Task: estimate the PET-OMat-S (machine-learned potential) result for V3WO8 (Immm, no. 71).
Answer: volume 11.0 Å³ per atom

Q: What does rVV10 give for C16H11BrO (P1, no. 1)?
A: The volume is 10.2 Å³ per atom.

Task: estimate the HSE result for LaCl3 (P63/mmc, no. 194).
Answer: volume 24.4 Å³ per atom

Task: estimate the GGA-PBEsol result for Zn3Au5PdMg3 (Imm2, no. 44) (+1% uniaxial strain along [100]).
Answer: volume 15.9 Å³ per atom

Task: estimate the GGA-PBEsol result for Cd2Na2RbCsO4 (C2, no. 5) (+2.4% biaxial strain in the (001) plane).
Answer: volume 18.9 Å³ per atom

Task: estimate the GGA-PBEsol result for PtNiPdSi2 (Pmc21, no. 26) (-1.2% biaxial strain in the (100) plane).
Answer: volume 13.0 Å³ per atom

Q: What does GGA-PBEsol give for stannite-type SnMnCu2S4 (+0.5% uniaxial strain along [001])?
A: The volume is 19.6 Å³ per atom.

Task: estimate the r²SCAN result for pseudobrookite-type TiSc2O5 (+2.4% biaxial strain in the (001) plane).
Answer: volume 13.0 Å³ per atom

Task: estimate the r²SCAN result for CoGe2 (Cmce).
Answer: volume 14.1 Å³ per atom

Task: estimate the GFN1-xTB (tight binding) result for Ga4SbAs3 (P63mc, no. 186).
Answer: volume 25.3 Å³ per atom

Experimentally, CuBa2F6 (Cmce) has a volume of 15.09 Å³/atom (diffraction).
Task: estimate the r²SCAN result for CuBa2F6 (I4/mmm, no. 139).
Answer: volume 14.9 Å³ per atom

Q: What does GGA-PBEsol give for CsLaSeTe (R3m)?
A: The volume is 38.2 Å³ per atom.

Measurements on GaP (F-43m) find a volume of 20.24 Å³/atom (diffraction).
Task: estimate the HSE result for hexagonal GaP.
Answer: volume 20.3 Å³ per atom

In experiments on W (Im-3m), the volume is 15.85 Å³/atom (298 K, diffraction).
Q: What does HSE give for W (Im-3m)?
A: The volume is 15.8 Å³ per atom.

Q: What does SevenNet-0 (machine-learned potential) give for MgGaInO4 (R3m, no. 160)?
A: The volume is 12.0 Å³ per atom.

Task: estimate the r²SCAN result for Si2SO3 (Cc) (P1 order with 54% unlike pairs).
Answer: volume 16.0 Å³ per atom

Task: estimate the r²SCAN result for Sr2AlNbO6 (Fm-3m) (-3% biaxial strain in the (001) plane).
Answer: volume 11.4 Å³ per atom

Q: What does PET-OMat-S (machine-learned potential) give for VTi2ScO6 (R3, no. 146) (R3 order with 88% unlike pairs)?
A: The volume is 11.1 Å³ per atom.

Q: What does r2SCAN-L give for InGaB2As4 (Cm) (at 10 GPa)?
A: The volume is 17.4 Å³ per atom.

Task: estimate the HSE result for KOsO3 (Pm-3m).
Answer: volume 11.5 Å³ per atom

As measured, unstrained InKS2 (C2/c) has a volume of 27.91 Å³/atom (diffraction).
Task: estimate the GGA-PBEsol result for InKS2 (Pna21, no. 33) (+2% biaxial strain in the (100) plane).
Answer: volume 28.6 Å³ per atom

Task: estimate the PET-OMat-S (machine-learned potential) result for Al3HfC2N2 (C2/m, no. 12).
Answer: volume 10.4 Å³ per atom

Task: estimate the GGA-PBEsol result for LuTaN2O (P4mm) (at 10 GPa).
Answer: volume 12.5 Å³ per atom

Task: estimate the GGA-PBEsol result for La2NiSnO6 (P4/mmm) (at 6 GPa) (remark: doubtful).
Answer: volume 12.0 Å³ per atom